{"formula": "rhombohedral diantimony tritelluride", "sg": "R-3m, No. 166", "xc": "PBE+D3(BJ)", "V/N [Å^3/atom]": 31, "measured": "volume = 31.24 Å³/atom (diffraction)"}
{"formula": "RhCu2Al3", "sg": "Fmm2", "xc": "r²SCAN", "V/N [Å^3/atom]": 14}